According to r2SCAN, Fe<sub>Ga</sub> in corundum-type Ga<sub>2</sub>O<sub>3</sub> (sublattice concentration 1/16) has a net spin moment of the cell of 5 μB and a largest spin moment on one atom of 4.017 μB.
According to r2SCAN, a neutral C-on-N antisite in Ti6CN2O3 in P-1 (36-atom cell) has a mean outward shift of the defect site's first shell of neighbours of -0.001 Å and a largest shift of a host atom of 0.020 Å.
According to PBEsol, neutral v<sub>Al</sub> in Al2 Ga1 Y8 in P-1 (33-atom supercell) has a density of states within about 0.4 eV of the Fermi level of 1.150 states/eV per atom.
At the rigid-ion Morse (force field) level, the (010) facet of Gd1 O3 Sc1 in P2<sub>1</sub>/m (7.7 Å slab) shows a surface energy of 1.17 J/m2.
According to MACE-MPA-0 (machine-learned potential), Hg<sub>Zn</sub> in Rh3 Zn1 in I4/mmm (sublattice concentration 1/8) has a substitution energy of 1.62 eV.
At the HSE06@PBE level, the (100) facet of rutile-type SiO<sub>2</sub> (8.4 Å slab) shows a calculated band gap of 6.74 eV. In the lab, bulk SiO2 (P42/mnm) shows an optical gap of 8.75 eV (single crystal, 290 K, optical absorption threshold).
According to vdW-DF-C09, a neutral Ba vacancy (site 2 of 3) in Ba3Mn2CoO9 in R3m (30-atom cell, from the pure elements) (remark: doubtful: it includes the strain energy of another functional's geometry) has a defect formation energy of 8.73 eV.
According to HSE06, I<sub>Se</sub> (site 4 of 6) in O1 Se3 Te1 in P1 (sublattice concentration 1/18) (remark: doubtful: a hybrid seldom loses a moment, so this one has probably kept a false state from its start) has a calculated widest gap near the Fermi level of 0.792 eV, a calculated gap between filled and empty levels of 0.000 eV, a net spin moment of the cell of 0.000 μB and a largest spin moment on one atom of 0.000 μB.
According to HISS, the (11-20) surface of LiNbO3-type MgTiO3 in R3c (5.1 Å film) has a calculated smallest direct gap of 5.827 eV. As measured, bulk MgTiO3 (geikielite, R-3) has a band gap of 3.7 eV.
At the PET-MAD-S 1.6 (machine-learned potential) level, Al4 Au3 Ca4 Ge4 Pd1 in R3m shows a shear modulus (Hill average) of 32.05 GPa, a Young's modulus (Hill average) of 82.93 GPa, an elastic constant C11 of 136.3 GPa, an elastic constant C12 of 70.43 GPa, an elastic constant C13 of 34.67 GPa and an elastic constant C33 of 84.05 GPa.
At the rVV10 level, ScMo2Al2In2 in Imm2 (remark: doubtful: it includes the strain energy of another functional's geometry) shows an energy of mixing from ScMo2Al4 and ScMo2In4 in the I4/mmm structure of 52.27 meV/atom.
At the PBEsol level, Ca2 Cu1 N2 in I4/mmm shows a density of states within about 0.4 eV of the Fermi level of 0.596 states/eV per atom.
According to r2SCAN, a slab cut parallel to the (100) plane of Ni3 Ru4 (approx. thickness: 8 Å, orientation: {221} (parent cubic basis), substitution: Ir for outermost Ru) has a work function of 4.85 eV.
At the PBEsol level, the (001) facet of Ir1 P1 Te1 in Pbca (12.2 Å slab) shows an electron affinity of 4.45 eV.
According to HSE06, Bi<sub>Si</sub> in Cd1 Cu2 Se4 Si1 in Pmn2<sub>1</sub> (sublattice concentration 1/4) has a calculated widest gap near the Fermi level of 1.232 eV and a calculated gap between filled and empty levels of 0.000 eV.
At the HSEsol level, the (100) facet of Mo3 Ta3 W2 in Immm (8.0 Å slab) shows a calculated band gap of 0.00 eV.
According to r2SCAN, the (10-10) facet of Fe1 Mn1 in P-3m1 (4.2 Å slab) (remark: doubtful: it includes the strain energy of another functional's geometry) has a surface energy of 2.51 J/m2.
At the SevenNet-l3i5 (machine-learned potential) level, a neutral aluminum-on-phosphorus antisite defect in lacroixite (AlNaPO4F) (48-atom cell, chemical potentials of the pure elements) shows a defect formation energy of 4.04 eV.
At the PET-OMat-S+D3(BJ) (machine-learned potential) level, S1 Se3 Sn2 in P-1 shows an energy of formation of -0.42 eV/atom.
At the PBEsol level, YAgTiS4 in Imma shows an energy of formation of -1.35 eV/atom.
At the PET-OMat-S (machine-learned potential) level, Cu2 Fe4 Ti5 Zr1 in I4/mmm shows an energy of formation of -0.24 eV/atom.
According to r2SCAN+D3(BJ), Pd<sub>Pt</sub> (site 1 of 2) in D024 TiPt<sub>3</sub> (sublattice concentration 1/24) has a density of states within about 0.4 eV of the Fermi level of 0.488 states/eV per atom.
According to HSE06, a sheet of GeBiGaTe4 in C2/m (2 layers) has a calculated smallest direct gap of 0.616 eV.
According to PBEsol, Cs2Pb2I3Br3 in Pmc21 has a volume of 40.6 Å³/atom.